{"compound": "cubic BAs", "system": "+3% uniaxial deformation along [001]", "experimental value": "unstrained BAs (zinc blende, F-43m): highest zone-centre phonon = 698 cm⁻¹ (single crystal, 294 K, Raman spectroscopy)", "method": "DFT-LDA", "remark": "without LO-TO splitting", "highest zone-center phonon frequency [cm⁻¹]": 691}
{"compound": "Pb3SSe2", "space_group": "I4/mmm", "method": "HSE06 hybrid DFT", "calculated band gap [eV]": 0.76}
{"compound": "AlCu2Co2", "space_group": "I4/mmm", "method": "DFT (PBEsol)", "density of states within about 0.2 eV of the Fermi level [states/eV per atom]": 1.025, "spin polarisation near the Fermi level [%]": -60.35, "shear modulus (Hill average) [GPa]": 74.57, "Young's modulus (Hill average) [GPa]": 197.5, "elastic constant C11 [GPa]": 235.8, "elastic constant C12 [GPa]": 157.8}
{"compound": "Zn3HgSe2Te2", "space_group": "R3m", "system": "-1% uniaxial deformation along [1-100]", "method": "Stillinger-Weber (force field)", "energy relative to the unstrained cell [meV/atom]": 0.589, "uniaxial stress, positive in tension [GPa]": -0.714}
{"compound": "AlRb2F6", "space_group": "P-3m1", "system": "with the lattice vectors of K2AlF6", "method": "r2SCAN meta-GGA", "calculated band gap [eV]": 0.00}
{"compound": "TiAs", "space_group": "P63/mmc", "method": "LAK", "volume [Å³ per atom]": 17.7}
{"compound": "AgRhSr2", "space_group": "P4/mmm", "method": "HSE06 hybrid DFT", "bulk modulus [GPa]": 38}
{"compound": "Na3H2At", "space_group": "I4/mmm", "system": "-2% isotropic strain within the (001) plane", "method": "r2SCAN meta-GGA", "lowest optical phonon at the zone centre (negative if imaginary) [cm⁻¹]": 55.28, "mean electronic relative permittivity": 3.443, "long-wavelength refractive index (mean over directions)": 1.856, "birefringence (extraordinary less ordinary index)": 0.013}
{"compound": "Al5ScN6", "space_group": "P-4m2", "system": "+1.6% isotropic strain within the (110) plane", "method": "PET-MAD-S 1.6 (machine-learned potential)", "energy relative to the unstrained cell [meV/atom]": 4.581, "mean in-plane stress, positive in tension [GPa]": 3.985}
{"compound": "Cd2Zn2SeTe3", "space_group": "Amm2", "method": "DFT (PBEsol)", "hole mass (harmonic mean over directions) [m_e]": 0.139, "shear modulus (Hill average) [GPa]": 18.49, "Young's modulus (Hill average) [GPa]": 49.12, "Poisson's ratio (Hill average)": 0.328, "longitudinal speed of sound in a polycrystal [km/s]": 3.542}
{"compound": "Cd2AsI", "space_group": "I-42d", "system": "P = 1 GPa", "method": "r2SCAN meta-GGA", "remark": "without LO-TO splitting", "highest zone-center phonon frequency [cm⁻¹]": 253}
{"compound": "BaSiSe3", "space_group": "C2/m", "method": "MACE-MPA-0 (machine-learned potential)", "volume [Å³ per atom]": 30.8}
{"compound": "AgPd3", "space_group": "Cmmm", "method": "DFT (PBEsol)", "density of states within about 0.4 eV of the Fermi level [states/eV per atom]": 1.107}
{"compound": "TaLa2NaS4O2", "space_group": "P1", "method": "r2SCAN meta-GGA", "volume [Å³ per atom]": 21.5}
{"compound": "BiSr2LiO", "space_group": "P4/mmm", "method": "SevenNet-0+D3(BJ) (machine-learned potential)", "remark": "without LO-TO splitting", "highest zone-center phonon frequency [cm⁻¹]": 286}
{"compound": "GaZn2Y3", "space_group": "P4/mmm", "method": "SevenNet-0 (machine-learned potential)", "lowest optical phonon at the zone centre (negative if imaginary) [cm⁻¹]": 59.63}
{"compound": "AlGaB2P4", "space_group": "Pm", "system": "-1.6% isotropic strain within the (100) plane", "method": "r2SCAN meta-GGA", "lowest optical phonon at the zone centre (negative if imaginary) [cm⁻¹]": 92.17}
{"compound": "Ge2SeTe", "space_group": "R3m", "method": "DFT-LDA", "remark": "doubtful: the gap is so narrow that the bands may be crossed or inverted", "calculated smallest direct gap [eV]": 0.925}
{"compound": "SrPtAl2", "space_group": "R-3m", "method": "DFT (PBEsol)", "resistivity times mean free path, ρλ (mean over directions) [10⁻¹⁶ Ω m²]": 13.50, "resistivity times mean free path, ρλ (in the basal plane) [10⁻¹⁶ Ω m²]": 10.79, "resistivity times mean free path, ρλ (along c) [10⁻¹⁶ Ω m²]": 27.23, "Poisson's ratio (Hill average)": 0.265, "longitudinal speed of sound in a polycrystal [km/s]": 4.290, "transverse speed of sound in a polycrystal [km/s]": 2.426}
{"compound": "CrB4", "space_group": "Immm", "system": "-1.6% isotropic strain within the (001) plane", "experimental value": "unstrained CrB4 (Immm): volume = 7.48 Å³/atom (293 K, diffraction)", "method": "DFT (PBEsol)", "volume [Å³ per atom]": 7.1}
{"compound": "1T-TiSe2", "system": "+2.4% uniaxial deformation along [11-20]", "experimental value": "unstrained TiSe2 (1T, normal state (1x1x1), P-3m1): band gap = 0.08 eV (300 K, ARPES)", "method": "N12-SX", "calculated band gap [eV]": 0.00}
{"compound": "CdLiPSe4", "space_group": "I-4", "method": "DFT (PBEsol)", "bulk modulus [GPa]": 22}
{"compound": "NbCuAl", "space_group": "P63/mmc", "method": "MACE-MPA-0 (machine-learned potential)", "lowest optical phonon at the zone centre (negative if imaginary) [cm⁻¹]": 57.83}
{"compound": "AlIn2ScN4", "space_group": "I-4", "method": "r2SCAN meta-GGA", "shear modulus (Hill average) [GPa]": 63.34, "Young's modulus (Hill average) [GPa]": 167.5, "elastic constant C11 [GPa]": 203.8, "elastic constant C12 [GPa]": 132.7, "elastic constant C13 [GPa]": 133.4}